Computed values

DFT-r2SCAN run on trigonal beryllium sulfate (space group P3_121) finished: mean atomic volume = 11 Å^3/atom [measured: BeSO4 (I-4): volume 11.59 Å³/atom (diffraction)]
HSEsol run on trigonal ordered Ba0.5Sr0.25Ca0.25O (space group P-3m1) finished: formation energy per atom = -2.8 eV/atom
r²SCAN+U run on monoclinic AgWF8 (space group P2_1/m) finished: largest local moment = 0.49 μB, magnetization = 0.00 T
DFT-PBE run on orthorhombic GdZn2 (space group Imma) finished: largest local moment = 7.06 μB, magnetization = 1.39 T, unsigned degree of spin polarisation at E_F = 20 %, energy of the lowest non-ferromagnetic order relative to the ferromagnetic state = 6.5 meV per magnetic atom
DFT-r2SCAN run on cubic Mg3SbN (space group Pm-3m) finished: modulus of rigidity = 68.5 GPa, E = 162 GPa
DFT-r2SCAN run on CsF (space group F-43m) finished: total magnetic moment per atom = 0.0 Bohr magnetons per atom
DFT-r2SCAN run on orthorhombic beryllium silicon nitride (space group P2_12_12_1) finished: total magnetic moment per atom = 0.0 Bohr magnetons per atom
DFT-r2SCAN run on B2 MgAu (space group Pm-3m) finished: total magnetic moment per atom = 0.0 Bohr magnetons per atom